Q: What does GGA-PBE give for Pb₈SeTe₇ (C2/m) (remark: doubtful)?
A: The effective mass of electrons is 0.14 m₀.

Q: What does GGA-PBEsol give for TiMoN₂ (P3̄m1)?
A: The cell volume per atom is 9.6 Å^3/atom.

Task: estimate the r2SCAN meta-GGA result for B1 NbC.
Answer: cell volume per atom 11.2 Å^3/atom
When NbC (Fm-3m) is measured, the volume is 11.16 Å³/atom (diffraction).

Q: What does SevenNet-l3i5 (machine-learned potential) give for CrMnB₈ (P2/m)?
A: The cell volume per atom is 7.3 Å^3/atom.

Task: estimate the GGA-PBEsol result for InGaSb₂ (P3m1) (external pressure of 3 GPa) (remark: without LO-TO splitting).
Answer: highest Γ-point phonon frequency 221 cm-1

Q: What does GFN1-xTB (tight binding) give for Ga₃Al₂P₅ (R3m) (remark: without LO-TO splitting)?
A: The highest Γ-point phonon frequency is 404 cm-1.

Q: What does vdW-DF2 give for In₇AlP₃Sb₅ (P3m1) (under biaxial strain of +1.6% in the (0001) plane)?
A: The theoretical E_gap is 0.00 eV.

Q: What does r2SCAN meta-GGA give for ZrTiSi₂ (Cmmm)?
A: The cell volume per atom is 16.3 Å^3/atom.

Q: What does GGA-PBEsol give for CoAgCu₂ (Pmm2)?
A: The cell volume per atom is 12.6 Å^3/atom.

Task: estimate the PET-OMAD-S (machine-learned potential) result for SiHfS₄ (Cmmm).
Answer: lowest optical phonon frequency at Γ (imaginary shown as negative) -27.66 cm-1

Task: estimate the GGA-PBEsol result for La₂Bi (I4/mmm) (under biaxial strain of +1.5% in the (001) plane).
Answer: cell volume per atom 33.3 Å^3/atom

Q: What does PBE+D3(BJ) give for Ti₂NbMoS₈ (P3m1)?
A: The electronic density of states near the Fermi level (within about 0.4 eV) is 0.385 states/eV per atom.

Q: What does GGA-PBE give for Ir₂Cu₃Al₃ (P6̄m2)?
A: The E_f is -0.32 eV atom⁻¹.

Q: What does MACE-MPA-0+D3(BJ) (machine-learned potential) give for Zr₃TiO₈ (Amm2)?
A: The cell volume per atom is 11.2 Å^3/atom.

Task: estimate the AM05 result for cubic SrRuO₃ (remark: doubtful).
Answer: electronic density of states near the Fermi level (within about 0.2 eV) 0.643 states/eV per atom and largest local magnetic moment (spin contribution) 0.902 μB
Measurements on SrRuO3 (perovskite, Pnma) find an ordered moment of 1.4 μB (for Ru, neutron diffraction).

Task: estimate the GGA-PBEsol result for Ni₄N (P4̄3m) (at the lattice parameters of Mn₄N).
Answer: electronic density of states near the Fermi level (within about 0.2 eV) 0.884 states/eV per atom